DFT results

Q: What does r²SCAN+rVV10 give for rhombohedral Mg3TeO6 (space group R-3)?
A: The calculated least direct gap is 4.27 eV.

Task: estimate the DFT (r2SCAN) result for pyrochlore La2Hf2O7 (space group Fd-3m).
Answer: density 7.93 g/cm³, energy above competing phases -70 meV/atom and cohesive energy 7.53 eV/atom
In the lab, La2Hf2O7 (Fd-3m) shows a density of 7.84 g/cm³ (pyrochlore).

Q: What does DFT (r2SCAN) give for cubic HgCr2O4 (space group Fd-3m)?
A: The volume is 12 Å³ per atom.
In experiments on it, the volume is 11.53 Å³/atom (293 K, diffraction).

Task: estimate the an optimally tuned hybrid (PBE-based) result for PbZrO4 (space group I41/a).
Answer: tuned share of exact exchange at short range 19.7 % and spread of the Wannier function that it's tuned on 1.49 Å²

Task: estimate the DFT (r2SCAN) result for tetragonal ZrOS (space group P4/nmm).
Answer: bulk modulus 179 GPa

Q: What does DFT (r2SCAN) give for a (10-1) slab of monoclinic NiGeP (space group P21/c) (spin-paired calculation)?
A: The work function is 4.9 eV.

Q: What does r²SCAN+rVV10 give for the neutral point defect V_Se in orthorhombic Al2Te2Se (space group Imm2)?
A: The change of the net moment by a vacancy is 0.00 μB.

Task: estimate the r²SCAN+rVV10 result for monoclinic BaTi5O11 (space group P21/c).
Answer: bulk modulus 146 GPa

Task: estimate the r²SCAN+rVV10 result for a (10-10) slab of hexagonal La3CuSiS7 (space group P63).
Answer: surface energy 0.8 J/m²

Task: estimate the r²SCAN+rVV10 result for a (10-13) slab of hexagonal Sc4TaN5 (space group P63/mmc).
Answer: surface energy 3.0 J/m²

Q: What does r²SCAN+rVV10 give for hexagonal Zr5Sb3S (space group P63/mcm)?
A: The density is 7.58 g/cm³, the energy above competing phases is -11 meV/atom, the cohesive energy is 5.70 eV/atom and the states at Fermi level is 0.51 per eV per atom.

Q: What does r²SCAN+rVV10 give for the (201) surface of SbAsTe3 (space group C2/m)?
A: The surface energy is 0.2 J/m².

Task: estimate the r²SCAN+rVV10 result for tetragonal In2BiTe (space group P4/mmm).
Answer: elongation of the equilibrium shape 1.02, flatness of the equilibrium shape 1, mean surface energy of the equilibrium shape 0.43 J/m², formation energy of a 5 nm particle -0.097 eV per atom and share of the equilibrium shape on {001} 25.5 %

Task: estimate the G0W0 with the Bethe-Salpeter equation (from r²SCAN) result for orthorhombic NaNd(CO3)2 (space group Pmc21) (remark: estimated for the indirect exciton, with the direct one at 6.03 eV; 4f levels left out).
Answer: calculated optical gap by G0W0 and the Bethe-Salpeter equation 5.87 eV

Q: What does hybrid DFT (HSE06) give for ZnAlAsSe (space group R3m)?
A: The calculated least direct gap is 2.36 eV, the calculated band gap with spin-orbit coupling is 2.25 eV, the density is 4.44 g/cm³ and the energy above competing phases is 4 meV/atom.

Q: What does r²SCAN+rVV10 give for a (001) slab of tetragonal Y4GeS3 (space group I4/mmm)?
A: The surface energy is 0.9 J/m².